DFT results

When Hf3N4 (I-43d) is measured, the volume is 10.75 Å³/atom (diffraction). We ran PBEsol on trihafnium tetranitride (space group R-3m) and found that its mean atomic volume is 11.7 Å3/atom.